Simulation summary

Sc4In3N7 (R3m) was studied in DFT-PBEsol, where its θ_D from the mean sound velocity equals 642.9 K. Ta4WRu3 (P4/mmm) was studied in MACE-MPA-0 (machine-learned potential), where its formation enthalpy equals -0.30 eV atom⁻¹. Within MACE-MPA-0 (machine-learned potential), B2 LaCd is found to have a volume of 30.6 Å^3/atom. Measurements on LaCd (Pm-3m) find a volume of 29.66 Å³/atom (diffraction). Cu2SiO4 (I-42d) was studied in MACE-MPA-0 (machine-learned potential), where its elastic stiffness coefficient c44 equals 38.02 GPa, its VRH Poisson's ratio equals 0.394, its longitudinal sound velocity v_l (polycrystalline) equals 5.796 km/s, its isotropic aggregate V_S equals 2.427 km/s and its θ_D from the mean sound velocity equals 361.1 K. Within GW (G0W0 from r²SCAN), Cu2HgSiSe2Te2 (C2) is found to have a calculated energy band gap of 0.41 eV. Ba6NaCd2In3 (Immm) (+2% biaxial strain in the (010) plane) was studied in DFT-PBEsol (remark: without LO-TO splitting), where its top zone-centre optical mode equals 129 cm^-1. Within DFT-PBEsol, NaFeS3 (R-3) (+2% (0001) biaxial strain, out-of-plane dimension fixed) is found to have a wavenumber of the lowest-lying optical phonon at the Brillouin zone centre (negative if imaginary) of 55.41 cm^-1. Within r²SCAN-L, Ta5ZrC3 (P3m1) is found to have an electronic DOS in a window of about ±0.2 eV centered on the Fermi energy of 0.417 states/eV per atom. Within M05-2X, InGa3Al2As6 (P3m1) is found to have a calculated energy band gap of 3.51 eV. Within PET-OMat-S (machine-learned potential), Nb2Mo4RhPt (Pmmm) is found to have a wavenumber of the lowest-lying optical phonon at the Brillouin zone centre (negative if imaginary) of 84.56 cm^-1. Al4Te3S (Cm) was studied in r²SCAN+D3(BJ), where its average nearest-neighbor distance around Te (CN = 3) equals 2.654 Å and its average nearest-neighbor distance around S (CN = 3) equals 2.386 Å. ZrTeS4 (P2/m) (+3.6% [100]/[010] shear strain) was studied in DFT (LDA), where its strain-induced change in total energy equals 1.275 meV atom⁻¹ and its τ_shear equals 0.510 GPa. PtAu (P4/mmm) ((1+1) SL) was studied in v2-sregTM, where its electronic DOS in a window of about ±0.4 eV centered on the Fermi energy equals 0.934 states/eV per atom, its isotropically averaged Drude plasma energy equals 6.935 eV, its in-plane Drude plasma frequency equals 7.150 eV, its free-carrier plasma energy in the c direction equals 6.483 eV, its direction-averaged ρλ equals 7.923 10⁻¹⁶ Ω m² and its bulk resistivity × MFP, basal plane equals 7.254 10⁻¹⁶ Ω m². La4C3 (I-43d) was studied in HISS, where its calculated energy band gap equals 0.93 eV. Mg4IrCu (I422) was studied in DFT-PBEsol, where its bulk elastic modulus equals 72 GPa. Within r²SCAN+D3(BJ)-ATM, AgPN2 (I-42d) is found to have a formation enthalpy of -0.21 eV atom⁻¹.